First-principles data

Within r²SCAN, Mn₆CoRu (space group C2/m, monoclinic) (remark: the magnetic order is undecided) is found to have a total magnetic moment per atom of 0.00 μB/atom.
Within r²SCAN, a (211)-oriented TiCrMn surface (space group Amm2, orthorhombic) is found to have an E_surf of 2.43 J/m2.
CuHg₂GaS₄ (space group I4̄2m, tetragonal) was studied in HSE06, where its calculated lowest direct bandgap equals 1.11 eV, its bandgap calculated with spin–orbit coupling (SOC) equals 1.09 eV, its mass density equals 6.18 g/cm^3 and its formation energy with respect to competing phases equals 19 meV/atom.
BaTiN₂ (space group P4/nmm, tetragonal) was studied in AFQMC on cohesion (against r2SCAN), where its AFQMC correction to the cohesive energy equals -0.16 eV per atom.
Within r²SCAN, MgRh₂Ge (space group Fm3̄m, cubic) is found to have a formation energy from the elements of -0.64 eV per atom.
HfNb₂H₄ (space group I4₁/a, tetragonal) was studied in PBEsol, where its total magnetic moment per atom equals 0.00 μB/atom.
Within diffusion Monte Carlo on cohesion (with LDA's fixed nodes), Ca2BeSi2O7 (space group P-421m) is found to have a DMC atomization energy per atom of 6.31 eV per atom.
Ba₃V₂O₇ (space group I4/mmm, tetragonal) was studied in HSE06, where its calculated lowest direct bandgap equals 1.80 eV.
V₂Si₄O₁₁ (space group P1̄, triclinic) was studied in HSE06, where its mean atomic volume equals 11.7 A^3/atom.
a (0001)-oriented Mo₆Fe₇ surface (space group R3̄m, rhombohedral) was studied in r²SCAN, where its E_surf equals 2.86 J/m2.
Zr₂NiP (space group P2₁/m, monoclinic) was studied in r²SCAN, where its mass density equals 6.76 g/cm^3, its formation energy with respect to competing phases equals -34 meV/atom, its E_coh per atom equals 5.93 eV per atom and its D(EF) equals 0.59 per eV per atom.
TlYTe₄ (space group P4/nbm, tetragonal) was studied in r2SCAN+rVV10, where its mass density equals 6.76 g/cm^3, its formation energy with respect to competing phases equals 8 meV/atom and its E_coh per atom equals 3.61 eV per atom.
Within r²SCAN, Ga₂SiSe (space group I4̄2d, tetragonal) is found to have a formation energy from the elements of -0.31 eV per atom.
a (301)-oriented orthorhombic yttrium nickelate perovskite surface was studied in r²SCAN, where its E_surf equals 1.59 J/m2.
a (112̄3)-oriented Pt₃Te₂ surface (space group R32, rhombohedral) was studied in r2SCAN+rVV10, where its E_surf equals 0.96 J/m2.
Within r2SCAN+rVV10, the (113) surface of Al2AsP (space group P-4m2) is found to have an E_surf of 1.30 J/m2.
Within r²SCAN, LiMnGe (space group F-43m) is found to have a formation energy from the elements of -0.18 eV per atom.
iron monosilicide (FeSi) (space group P6/mmm, hexagonal) was studied in r²SCAN, where its mass density equals 5.38 g/cm^3, its E_coh per atom equals 4.81 eV per atom and its D(EF) equals 0.496 per eV per atom. When FeSi (P213) is measured, the density is 6.1 g/cm³.
Within r2SCAN+rVV10, a (012)-oriented Sm₄AlSe₂ surface (space group Cmcm, orthorhombic) is found to have an E_surf of 1.02 J/m2.
Within r²SCAN, the (121) surface of perovskite calcium ferrate(IV) (space group Pnma, orthorhombic) is found to have an E_vac − EF of 5.82 eV.
Within r²SCAN, a (130)-oriented CaRu₂Ga₃ surface (space group Cmcm, orthorhombic) is found to have an E_vac − EF of 3.94 eV.
Sr₄CaCl₁₀ (space group Immm, orthorhombic) was studied in r2SCAN+rVV10, where its G equals 15 GPa and its Young's modulus of elasticity equals 40 GPa.
Within G₀W₀@r2SCAN, TlSe-type thallium indium sulfide is found to have a calculated difference between the direct and fundamental G0W0 band gaps without excitonic effects of 0.00 eV.
Ca₂InSbO₆ (space group R3, rhombohedral) was studied in r²SCAN, where its G equals 69 GPa and its Young's modulus of elasticity equals 179 GPa.
Mg₂CoCr₃S₈ (space group R3̄m, rhombohedral) was studied in r²SCAN, where its calculated VBM–CBM gap equals 1.13 eV.
AgCrSe2 (space group R3m) was studied in r²SCAN, where its mean atomic volume equals 21.2 A^3/atom. In experiments on it, the volume is 20.66 Å³/atom (4 K, diffraction).
ZrAl2Ge (space group I-4m2) was studied in r²SCAN, where its bulk elastic modulus equals 110 GPa.
a (001)-oriented Ta₅Mn₄Ru surface (space group P4/mmm, tetragonal) (non-spin-polarized) was studied in r²SCAN, where its E_vac − EF equals 3.53 eV.
Within derived from diffusion Monte Carlo on cohesion (with LDA's fixed nodes) and from the RPA on formation and cohesion (on r2SCAN's orbitals), rock-salt barium monosulfide is found to have a RPA underbinding in the cohesive energy of 0.12 eV per atom.
Pr₃OsSi (space group Fmmm, orthorhombic) was studied in r²SCAN, where its mass density equals 8.17 g/cm^3, its formation energy with respect to competing phases equals 153 meV/atom and its D(EF) equals 0.76 per eV per atom.
Within r2SCAN+U, potassium trifluorochromate(II) (KCrF₃) (space group I4/mcm, tetragonal) is found to have a calculated VBM–CBM gap of 1.93 eV.
Ti₄Ir₃ (space group I4/mmm, tetragonal) was studied in r²SCAN, where its mass density equals 12.07 g/cm^3, its formation energy with respect to competing phases equals 49 meV/atom, its E_coh per atom equals 6.56 eV per atom and its D(EF) equals 0.76 per eV per atom.